{"formula": "ilmenite-type NaBiO3", "xc": "PBE0", "calculated min. direct gap [eV]": 3.59}
{"formula": "vacancy-ordered double perovskite Cs2TeBr6", "sg": "Fm-3m", "xc": "HSE06, corrected for spin-orbit coupling", "enthalpy of formation [eV per atom]": -1.16}
{"formula": "Nb2CAs MAX phase", "xc": "rVV10", "volume [Å^3/atom]": 14.8}
{"formula": "zinc-blende InAs", "sg": "F-43m", "xc": "r2SCAN+rVV10", "calculated min. direct gap [eV]": 0.13, "experiment": "band gap = 0.35 eV (298 K)"}
{"formula": "K2Mn(SO4)2·2H2O", "sg": "No. 2", "xc": "r2SCAN+D4", "a [Å]": 6.501, "lattice parameter b [Å]": 7.243, "lattice parameter c [Å]": 10.643, "angle between the b and c axes [°]": 72.69, "beta [°]": 74.16, "unit-cell parameter γ [°]": 70.17}
{"formula": "Heusler Ni2MnSn", "sg": "Fm-3m", "xc": "r2SCANh", "enthalpy of formation [eV per atom]": -0.28, "experiment": "formation enthalpy = -119 kJ/mol (give or take 0.03, by high-temperature direct reaction calorimetry)"}
{"formula": "Ba2V2Te2O11", "sg": "No. 11", "xc": "optB88-vdW", "volume [Å^3/atom]": 16.3, "experiment": "volume = 16.18 Å³/atom (293 K, diffraction)"}
{"formula": "PtAs2", "sg": "No. 205", "xc": "PBE", "shear modulus of a randomly oriented polycrystal [GPa]": 84.0, "polycrystalline elastic modulus E [GPa]": 209, "isotropic Poisson's ratio": 0.244, "C11 [GPa]": 291, "C12 [GPa]": 59.0, "C13 [GPa]": 59.0}
{"formula": "Heusler Ru2TiSn", "xc": "MS2", "a [Å]": 6.222}
{"formula": "ZnSeO3", "sg": "No. 61", "xc": "MACE-MPA-0 (a learned potential that was trained on PBE), at its own relaxed structure and not DFT's", "volume [Å^3/atom]": 14.3, "experiment": "volume = 13.40 Å³/atom (diffraction)"}
{"formula": "dimorphite (As4S3)", "xc": "BLYP", "remark": "it relaxed far from the starting structure; from a calculation that gave no moduli", "C11 [GPa]": 0.0, "C12 [GPa]": 0.0, "C13 [GPa]": 0.0, "C33 [GPa]": 0.0, "C44 [GPa]": 0.0, "C66 [GPa]": 0.0}
{"formula": "Pt2B", "sg": "No. 194", "xc": "HSE06", "total magnetic moment per atom [μB/atom]": 0.06}